Computed values

At the r2SCAN meta-GGA level, neutral Si_{Pt} (5-fold site) in La2Pt3AgSi4 (space group P-4m2) (40-atom cell) shows an average outward relaxation of the first-neighbor shell around the defect of 0.050 Å and a maximum host-atom displacement of 0.114 Å.
At the DFT (PBEsol) level, Sn_{Se} in B3 beryllium selenide (1 in 27) (remark: doubtful: the moment doesn't fit the electron count, so bands are partly filled on this k-mesh) shows a computed largest energy gap near the Fermi level of 0.791 eV and a computed E_gap (HOMO-LUMO) of 0.000 eV. Measurements on undoped BeSe (F-43m) find a band gap of 4.2 eV.
At the HSE06 hybrid DFT level, the (110) surface of YScAuAg (space group P4mm) (7.3 Å film) (remark: doubtful: it includes the strain energy of another functional's geometry) shows a surface formation energy of 1.13 J m⁻².
At the DFT-LDA level, LiIn2BiSe2 (space group I-4m2) shows a computed energy band gap of 0.00 eV.
According to r2SCAN meta-GGA, Hf3Ti9Ga4N2 (space group Fmmm) has a nearest-neighbor distance averaged over Hf atoms of 2.387 Å.
At the r2SCAN meta-GGA level, Zn_{Hg} in HgCr2O4 (mercury chromite) (space group Fd-3m) (1 in 4) shows a lattice parameter a of 8.624 Å, an average distance from the impurity site to the 4 nearest atoms of 2.024 Å and a relative change in mean atomic volume of -2.902 %.
According to r2SCAN meta-GGA, NbCrTe5 (space group P21/m) has a wavenumber of the lowest-lying optical phonon at the Brillouin zone centre (negative if imaginary) of 32.94 cm^-1.
At the MACE-MPA-0 (machine-learned potential) level, In_{Zn} in LaAu2Zn2 (space group I4/mmm) (1 in 10) shows a substitutional energy of -0.04 eV.
According to DFT (PBEsol), Hf3Ti5Ru2 (space group P1) has an enthalpy of formation of -0.27 eV per atom.
According to HSE06 hybrid DFT, As_{Se} in Sr2Cu2ZnO2Se2 (space group I4/mmm) (25% As) has a computed largest energy gap near the Fermi level of 1.629 eV and a computed E_gap (HOMO-LUMO) of 0.000 eV. In experiments on undoped Sr2Cu2ZnO2Se2 (I4/mmm), the band gap is 2.16 eV (powder, diffuse reflectance).
At the HSE06 hybrid DFT level, the (101) surface of ThFe2Ge2 (space group I4/mmm) (11.3 Å film) shows a computed energy band gap of 0.00 eV.
At the r2SCAN meta-GGA level, Cd_{Ca} in CaHfNi2 (space group P4/mmm) (25% Cd) shows a density of states within about 0.4 eV of the Fermi energy of 0.582 states/eV per atom.